When hexagonal Ti3Co2Ir3 in P-62m (under uniaxial strain of -1.2% in the [0001] direction) is calculated with AM05, the DOS near EF (about ±0.2 eV) is 0.977 states/eV per atom.

Experimentally, WS2 (C7, P63/mmc) at ambient pressure has a density of 7.5 g/cm³. Experimentally, WS2 (hexagonal P63/mmc) at ambient pressure has a = 3.164, c = 12.35 Å. When tungstenite (tungsten disulfide) in P63/mmc (at a pressure of 3 GPa) is calculated with r2SCAN+D3(BJ), the cell length a is 3.146 Å, the c is 11.97 Å, the mass per unit volume is 8.030 g/cm3, the mean nearest-neighbour distance is 2.396 Å, the min. S–1NN distance is 2.396 Å and the maximum first-shell S–neighbour separation r_max is 2.396 Å.

When Ca2LaTaO6 in R-3 is calculated with GGA-PBEsol, the C13 is 74.49 GPa, the C33 is 193.1 GPa, the C44 is 58.67 GPa, the ν_VRH is 0.295, the polycrystalline longitudinal elastic wave velocity vl is 6.120 km s⁻¹ and the speed of sound (shear waves, polycrystal) is 3.301 km s⁻¹.

Measurements on SiO2 (P42/mnm) find an optical gap of 8.75 eV (single crystal, 290 K, optical absorption threshold). When hexagonal SiO2 (silica) in P6322 is calculated with GW (G0W0 from HSE06), the theoretical lowest direct band-gap energy E_dir is 9.294 eV.

We ran GGA-PBEsol on Zn3Cd3SeTe5 in P3m1 and found that its C33 is 88.43 GPa, its C44 is 14.47 GPa, its ν_VRH is 0.333, its polycrystalline longitudinal elastic wave velocity vl is 3.441 km s⁻¹, its speed of sound (shear waves, polycrystal) is 1.721 km s⁻¹ and its Debye characteristic temperature from elastic data is 184.9 K.

When tetragonal NaLi2BrI2 in I4/mmm (at a pressure of 2 GPa) is calculated with GGA-PBEsol, the atomic volume is 24.0 Å3/atom.

We ran TASK on cubic NbCoPb in F-43m (constrained to the NbIrPb lattice) and found that its theoretical lowest direct band-gap energy E_dir is 1.139 eV.

We ran PET-OMat-S (machine-learned potential) on tetragonal Ba2HgP2 in I4/mmm and found that its polycrystalline shear modulus in the Voigt-Reuss-Hill approximation is 10.05 GPa, its polycrystalline Young's modulus (Hill) is 26.91 GPa, its C11 is 55.20 GPa, its C12 is 22.81 GPa, its C13 is 6.30 GPa and its C33 is 68.44 GPa.

We ran r²SCAN on trigonal ordered GaP0.5Sb0.5 in P3m1 (under uniaxial strain of +0.5% in the [1-100] direction) and found that its average strain perpendicular to the loading direction is -0.104 %.

When CsCl-type IrAl ((110)-plane biaxial strain: +0.75%) is calculated with MACE-MPA-0 (machine-learned potential), the atomic volume is 13.7 Å3/atom.

We ran HSE12 on D03 Fe3Ga and found that its theoretical band gap Eg is 0.00 eV.

When hexagonal ZrTiC in P-62m is calculated with r²SCAN, the atomic volume is 13.3 Å3/atom.

We ran r²SCAN on rhombohedral Mo2Co3Cu in R-3m (remark: doubtful: the cells may be in different spin or electronic states, so their differences needn't come from the stated change) and found that its ΔEf is 0.11 eV atom⁻¹.

When monoclinic Cd2Sn2As2BiSb in C2 (under uniaxial strain of +2.4% in the [100] direction) is calculated with HSE (remark: doubtful: the gap is so narrow that the bands may be crossed or inverted), the theoretical band gap Eg is 0.07 eV.

When hexagonal osmium monoboride is calculated with DFT-LDA, the atomic volume is 10.0 Å3/atom.

We ran r2SCAN+rVV10 on monoclinic SrIn2I4 in C2/m ((010)-plane biaxial strain: -2.4%, cell clamped out of plane) and found that its total energy per atom referenced to zero strain is 4.778 meV atom⁻¹ and its average in-plane stress (tensile positive) is -0.833 GPa.

When monoclinic ordered Sc2Se1.5S0.5Te in C2 ((010)-plane biaxial strain: -2%) is calculated with r²SCAN, the total energy per atom referenced to zero strain is 8.767 meV atom⁻¹ and the average in-plane stress (tensile positive) is -2.716 GPa.

We ran PET-MAD-S 1.6 (machine-learned potential) on tetragonal InAlAsBi in P-4m2 and found that its ΔEf is -0.21 eV atom⁻¹.

When rhombohedral Sn3TeSe5 in R3 ((0001)-plane biaxial strain: -0.75%) is calculated with HSE, the theoretical band gap Eg is 0.94 eV.

When triclinic Mn3HgTe4 in P1 (under uniaxial strain of -1.5% in the [010] direction) is calculated with PET-OMat-S (machine-learned potential), the atomic volume is 33.0 Å3/atom.

When monoclinic AgAuInAlS2Se2 in C2 is calculated with PBEsol+D3 (remark: doubtful), the mh* (harmonic average over directions) is 1.058 m_e.

When W2O2I7Br in P1 is calculated with BEEF-vdW, the ΔEf is -0.80 eV atom⁻¹.

We ran GGA-PBEsol on rhombohedral ordered Hg0.4Zn0.6Se0.8Te0.2 in R3m ((0001)-plane biaxial strain: +0.5%) and found that its lowest q = 0 optical phonon frequency ν_opt (minus sign if imaginary) is 19.34 cm^-1.

When BeSiAs2 in Pna21 is calculated with GGA-PBEsol, the speed of sound (shear waves, polycrystal) is 3.738 km s⁻¹ and the Debye characteristic temperature from elastic data is 463.3 K.